According to PBEsol, VLa3O6 (P-62m, No. 189) has a maximum local spin moment of 1.614 μ_B.

According to mBJ, Ga substituting for Pb in PbSi2N4 (I-42d) (1 in 4) has a maximum local spin moment of 0.078 μ_B.

At the LDA level, rhombohedral BiFeO3 (R3c) shows a maximum local spin moment of 3.860 μ_B. In the lab, BiFeO3 (R3c) shows an ordered moment of 4.11 μB (rhombohedrally distorted perovskite, single crystal, for Fe).

At the PBE level, a neutral silicon vacancy in thortveitite-type indium pyrosilicate (33-atom cell) (remark: doubtful) shows a maximum local spin moment of 0.854 μ_B.

At the PBE level, Pb substituting for Bi (site 2 of 2) in Bi2FeAlO6 (R3) (1 in 6) shows a maximum local spin moment of 3.948 μ_B.

According to r2SCAN, the (110) face of NiCoFe2 (P4/mmm, No. 123) (6.1 Å film) has a maximum local spin moment of 3.147 μ_B.

According to r2SCAN, a nanosheet of CoZn3Br8 has a maximum local spin moment of 2.593 μ_B.

At the r2SCAN level, a nanosheet of PtMnSeS3 shows a maximum local spin moment of 3.161 μ_B.